Calculated properties

| formula | symmetry | case | method | remark | result | experiment |
|---|---|---|---|---|---|---|
| beta-N4Sn3(0001) slab | - | 8.7-Å-thick slab | DFT-PBE | - | surface energy 1.54 J/m² | - |
| MgO2Zn | #156 | Cu_Mg defect (site 1 of 3), 1 out of 9 | HSEsol | - | computed gap between filled and empty levels 2.729 eV; net spin moment of the cell 1 μB; largest spin moment on one atom 0.779 μB | - |
| cubic perovskite F3KNi | #221 | - | DFT-PBE | not the ground state | lattice constant a 4.077 Å | a = 4.012 Å (cubic perovskite, X-ray diffraction) |
| Al4P3Sb | #38 | - | PET-MAD-S 1.6 (machine-learned potential) | - | volume 22.6 Å³ per atom | - |
| AlCu | #123 | neutral H_i defect, 32-atom supercell, Al-rich conditions | DFT-PBEsol | doubtful: it includes the strain energy of another functional's geometry | formation energy 0.80 eV | - |
| C2PbSi2Sn | #8 | - | DFT-PBEsol | - | mean distance from Pb to its 5 nearest neighbours 3.094 Å | - |
| In2N5Sc3 | #166 | - | PET-MAD-S 1.6+D3(BJ) (machine-learned potential) | - | shear modulus (Hill average) 137.1 GPa; Young's modulus (Hill average) 336.2 GPa; elastic constant C11 406.3 GPa; elastic constant C12 110.4 GPa; elastic constant C13 99.60 GPa; elastic constant C33 407.1 GPa | - |
| spinel Al2CdO4 | - | Ga_Cd defect, 1 out of 8 | DFT-PBE | - | substitution energy -0.36 eV | - |
| CdHfAs2O8 | I-4m2 | (100) surface, 10.3 Å film | DFT-PBE | - | electron affinity 4.84 eV | - |
| Ba2HfO6Zr | #123 | N_O defect (next to 2 Hf), 1 out of 18 | DFT-PBEsol | - | lattice constant a 4.188 Å; lattice constant c 8.340 Å; mean distance from the doped site to its 2 nearest neighbours 2.137 Å; change in volume per atom 0.679 % | - |
| α-Sc(0001) slab | - | 5.2-Å-thick slab | DFT-PBE | - | work function 3.35 eV | Sc (P63/mmc): work function = 3.5 eV |
| CuTe | - | sheet | DFT-PBE | - | density of states within about 0.4 eV of the Fermi level 0.371 states/eV per atom | - |
| As2In3Sb | #8 | - | DFT-PBE | - | bulk modulus 43 GPa | - |
| zinc-blende GaP(110) slab | - | 9.7-Å-thick slab | WC | - | ionization potential 5.34 eV | ionisation energy = 5.98 eV (single crystal, (110) face, 1x1 surface) |
| ε-MoO3 | - | sheet, thickness of 2 layers | PBE0@PBE | - | computed smallest direct gap 4.871 eV | MoO3 (orthorhombic alpha-MoO3, Pnma): smallest direct gap = 3.2 eV (nanostructure, diffuse reflectance spectroscopy) |
| GeO4Zr(100) slab | #65 | 6.6-Å-thick slab | DFT-PBE | - | electron affinity 6.23 eV | - |